* In3GaAl2N6 (space group P3m1): PBEsol transverse elastic wave velocity in the polycrystal 3.525 km s⁻¹, Debye temperature from elastic wave velocities 497.9 K
* RbTlI2 (space group R3m): r2SCAN+SOC electron effective mass 0.44 m0
* Ni4Al3Ge (space group Im-3m): PET-OMat-S (machine-learned potential) compression modulus 157 GPa
* Au2HgSnTe4 (space group I-42m): PET-MAD-S 1.6 (machine-learned potential) atomic volume 33.4 Å³/atom
* LiRuBr6 (space group R-3): SevenNet-l3i5 (machine-learned potential) (remark: not the ground state) Voigt–Reuss–Hill shear modulus 4.37 GPa, aggregate Young's modulus Y (VRH) 11.64 GPa, elastic stiffness coefficient c11 16.72 GPa, elastic stiffness coefficient c12 7.52 GPa, elastic stiffness coefficient c13 8.98 GPa, elastic stiffness coefficient c33 20.01 GPa
* wurtzite magnesium selenide (space group P63mc): PBEsol+D3(BJ)+SOC (remark: without LO-TO splitting) top zone-centre optical mode 301 1/cm
* Ra2ZnF6 (space group P-3m1): PET-MAD-S 1.6 (machine-learned potential) elastic stiffness coefficient c44 38.19 GPa, Voigt-Reuss-Hill Poisson ratio ν_VRH 0.318, longitudinal sound velocity vl (polycrystalline) 3.880 km s⁻¹, transverse elastic wave velocity in the polycrystal 2.003 km s⁻¹, Debye temperature from elastic wave velocities 264.6 K
* YLu3Sb2Te2 (space group Cm): HSE06 atomic volume 28.3 Å³/atom
* LiSrCuF6 (space group P312), [1-100] axis strained uniaxially by +0.75%: HSE06 calculated band gap 4.18 eV
* BaCaBO3F (space group P-6): r2SCAN0 calculated Eg (direct) 6.040 eV
* Ti3Rh2Pd (space group P4/mmm): HSE06 net spin moment 0.36 Bohr magnetons per atom
* Sr2CuAuO4 (space group P4/mmm): MACE-MPA-0 (machine-learned potential) Voigt–Reuss–Hill shear modulus 22.58 GPa, aggregate Young's modulus Y (VRH) 61.52 GPa, elastic stiffness coefficient c11 158.4 GPa, elastic stiffness coefficient c12 44.59 GPa, elastic stiffness coefficient c13 45.10 GPa, elastic stiffness coefficient c33 98.26 GPa
* SrAuAs (space group P63/mmc): PBEsol atomic volume 24.0 Å³/atom
* PtAg3 (space group Pm-3m), (111) in-plane biaxial strain of +2%: EAM (force field) atomic volume 16.3 Å³/atom
* rutile stannic oxide (space group P42/mnm), (100) in-plane biaxial strain of -0.75%: WC calculated band gap 1.08 eV [experimental value: unstrained SnO2 (rutile, P42/mnm): band gap 3.5 eV]
* Pd2B (space group Pnnm): optB88-vdW atomic volume 13.0 Å³/atom [experimental value: volume 12.47 Å³/atom (diffraction)]